Compound  Symmetry  Case  Functional  Remark  Result  lab value
trigonal Mo2Re2S7Se  P3m1, #156  under 2 GPa  r2SCAN+D3(BJ)  -  volume per atom 17 Å^3/atom  -
hexagonal Xe  P6_3/mmc, #194  (0001) in-plane biaxial strain of -3.6%, no out-of-plane cell relaxation  DFT-LDA  -  E_strain 10.03 meV atom⁻¹; average in-plane normal stress (+ tensile, − compressive) -0.852 GPa  -
tetragonal ZrVCu2Si4 (zirconium vanadium copper silicide)  P4mm, #99  -  PBEsol+DMFT  -  largest long-lived d-shell local moment in the paramagnetic state 0.144 μB; largest instantaneous d-shell magnetic moment 1.837 μB; quasiparticle mass enhancement 1.111  -
Cd4SeSPo2  Aem2  -  DFT (PBEsol)  -  volume per atom 31 Å^3/atom  -
triclinic C4H5N3O5  P-1, #2  -  PET-OMAD-S+D3(BJ) (machine-learned potential)  -  volume per atom 9 Å^3/atom  volume 9.84 Å³/atom (170 K, diffraction)
BaAu2  P6/mmm  -  DFT (PBEsol)  -  heat of formation -0.7 eV per atom  -
GaAl6NP6  Cm  -  MACE-MPA-0 (machine-learned potential)  -  lowest zone-centre optic mode frequency (negative when imaginary) 90.51 1/cm  -
monoclinic HfMnAu6 intermetallic  C2/m, #12  -  HSE06 hybrid DFT  -  volume per atom 18 Å^3/atom  -
double perovskite Ba2NiOsO6  -  -  HSE06 hybrid DFT  -  magnetization M 0.4 Bohr magnetons per atom  Ba2NiOsO6 (P-3m1): saturation moment per atom 0.071 μB (powder, 5 K, SQUID isothermal magnetization)
rhombohedral LaYSbBi  R3m, #160  -  WC  doubtful: it includes the strain energy of another functional's geometry  heat of formation -1.1 eV per atom  -
NbVNi8  Pmmm  -  SevenNet-l3i5 (machine-learned potential)  -  bulk modulus K 200 GPa  -
orthorhombic Ni5Ag3 intermetallic  Fmmm, #69  ε = -3.6% along [100], all other strain components zero  r2SCAN meta-GGA  -  density of states N(E) averaged over approximately EF ± 0.2 eV 0.886 states/eV per atom; electron spin polarization in an energy window around EF -68.87 %; max. atomic spin moment ms 0.647 μB; E_strain 15.75 meV atom⁻¹; applied uniaxial stress (σ > 0 for tension) -10.76 GPa  -
triclinic As4SeO7  P-1, #2  -  rev-vdW-DF2  -  volume per atom 17 Å^3/atom  -
trigonal ZrTiSe2Te2  P3m1, #156  -  optB88-vdW  doubtful: it includes the strain energy of another functional's geometry  heat of formation -1.1 eV per atom  -
monoclinic Ti5Co2 intermetallic  C2/c, #15  under 10 GPa  DFT (PBEsol)  doubtful: the average over energy may be far from the value at the Fermi level itself, and can even change the other way  density of states N(E) averaged over approximately EF ± 0.4 eV 1.067 states/eV per atom  -
cubic ZrIrCo4 intermetallic  F-43m, #216  +0.5% [001] uniaxial strain  PBEsol+DMFT  -  computed energy gap 0.0 eV  -
tetragonal RbCuC2 (rubidium copper carbide)  P4_2/mmc, #131  -  DFT-LDA  -  volume per atom 23 Å^3/atom  volume 25.13 Å³/atom (diffraction)
zinc-blende SrO  F-43m, #216  -  N12  -  computed energy gap 2.6 eV  SrO (Fm-3m): band gap 5.8 eV
tetragonal Sr2CaPBi  P4/mmm, #123  under 3 GPa  r2SCAN meta-GGA  -  computed minimum direct band gap 0.419 eV  -
hexagonal TiCoGe (titanium cobalt germanide)  P-62m, #189  under 5 GPa  DFT-LDA  -  magnetization M 0.0 Bohr magnetons per atom  -
IrAlO4  Pmmn  -  TM  doubtful: it includes the strain energy of another functional's geometry  E − E(I41md ordering) 3.389 meV atom⁻¹  -
cubic LaNiO3  -  -  DFT-LDA  -  density of states N(E) averaged over approximately EF ± 0.2 eV 0.307 states/eV per atom  -
triclinic Ag2CuGeSe2Te2  P1, #1  -  r2SCAN meta-GGA  -  density of states N(E) averaged over approximately EF ± 0.4 eV 0.328 states/eV per atom  -
monoclinic AgCd2GaSe4 (silver cadmium gallium selenide)  Cm, #8  biaxially strained by +2% in the (010) plane  HSE06 hybrid DFT  -  computed energy gap 0.6 eV  unstrained AgCd2GaSe4 (phase not stated): band gap 1.74 eV (77 K, approximate value)